Simulation summary

Fe3Ni2 (Pmna) / PET-OMat-S (machine-learned potential) / bulk modulus 172 GPa; vs experiment: Fe0.60Ni0.40 (alloy, Fm-3m): bulk modulus 129 GPa (paramagnetic-state modulus)
UCu2Ge2 (I4/mmm), Hf dopant on a U site, 1/5 substitution / DFT-LDA / density of states within about 0.4 eV of the Fermi level 1.256 states/eV per atom / spin polarisation near the Fermi level 64.17 % / net spin moment of the cell 10.28 μB / largest spin moment on one atom 2.089 μB
Sc3Ru2Ir, (10-10) film, about 8 Å thick ({211} on the underlying cubic axes), with Co for the outermost Ir / r²SCAN / computed band gap 0.0 eV
YRhAuAg (Pmmm), Pt dopant on an Au site, 1/8 substitution / mTASK (remark: doubtful) / density of states within about 0.4 eV of the Fermi level 0.128 states/eV per atom
Pt5Sn (C2/m), neutral Pt vacancy (site 3 of 3), Pt-rich environment, 36 atoms per supercell / SevenNet-0 (machine-learned potential) / defect formation energy 0.5 eV
Zr2Se (P63/mmc), Te dopant on a Se site, 1/8 substitution / r²SCAN / lattice constant a 3.525 Å / lattice constant c 12.42 Å / mean distance from the doped site to its 6 nearest neighbours 2.868 Å / change in volume per atom 1.554 %
titanium(IV) oxide-II, Ca dopant on a Ti site, 1/8 substitution / HISS / computed widest gap near the Fermi level 2.600 eV / computed gap between filled and empty levels 1.755 eV / net spin moment of the cell 2 μB / largest spin moment on one atom 0.690 μB; vs experiment: TiO2 (Pbcn): band gap 3.18 eV (powder, nanostructure, valence-loss EELS and UV-VIS diffuse reflectance)
(110) Sr2InSn surface (Fm-3m), slab thickness = 11.3 Å / HSE (remark: doubtful) / density of states within about 0.2 eV of the Fermi level 0.515 states/eV per atom
CdZn2SSe2 (I-4m2) / PET-MAD-S 1.6+D3(BJ) (machine-learned potential) / volume 23 Å³/atom
(10-10) Sc2Co3Si surface (P63/mmc), slab thickness = 4.3 Å / r²SCAN / density of states within about 0.2 eV of the Fermi level 0.748 states/eV per atom / largest spin moment on one atom 1.797 μB
RbKPt2O4 (Amm2), (010) surface, 7.1 Å film / GGA-PBEsol / surface energy 0.2 J/m2
ZrSn2PtSe8 (C2), nanosheet, layer count 2 / HSE / computed smallest direct gap 1.581 eV / hole mass (harmonic mean over directions) 0.494 m_e
LaNiRhSn2 (P4/nmm), neutral Rh vacancy, 30-atom simulation cell / r²SCAN / mean outward shift of the defect site's first shell of neighbours -0.174 Å / largest shift of a host atom 0.195 Å
rock-salt hafnium(IV) carbide (Fm-3m), Ga dopant on a Hf site, 1/16 substitution / HSE / substitution energy 6.1 eV
ordered Ba1.5Sr0.5CuO3 (C2) / MACE-MPA-0 (machine-learned potential) / energy of formation -2.1 eV/atom
YRh2GaSi (P4/nmm), neutral Ga interstitial, 30-atom cell / AM05 / density of states within about 0.4 eV of the Fermi level 0.419 states/eV per atom
(100) ErAgTe2 surface (P-421m), slab thickness = 3.5 Å / HSE / ionization energy 5.4 eV
(11-20) LiMgH3 surface (R-3), slab thickness = 5.0 Å / HSE / surface energy 0.6 J/m2
YbRu2P2 (I4/mmm), neutral antisite P on the Ru sublattice, relative to the pure elements, supercell of 25 atoms / MACE-MPA-0 (machine-learned potential) / defect formation energy 2.8 eV
BaTiO3 (Amm2), Na substituting for Ti, 1 in 8 / r2SCAN+rVV10 / net spin moment of the cell 3 μB / largest spin moment on one atom 0.273 μB
15R-carborundum (R3m), Li dopant on a Si site (site 3 of 5), 1/35 substitution / r²SCAN / substitution energy 5.5 eV
Co2AgCu2Al5 (Cm), neutral Al vacancy (6-fold site), relative to the pure elements, supercell of 30 atoms / vdW-DF-cx (remark: doubtful: it includes the strain energy of another functional's geometry) / defect formation energy 2.7 eV
InGa2P2Sb (Imm2), Si substituting for P (next to 4 Ga), 1 in 10 / SevenNet-0 (machine-learned potential) / substitution energy 1.0 eV
stannite CZGeSe / r2SCAN0 / computed gap between filled and empty levels 1.856 eV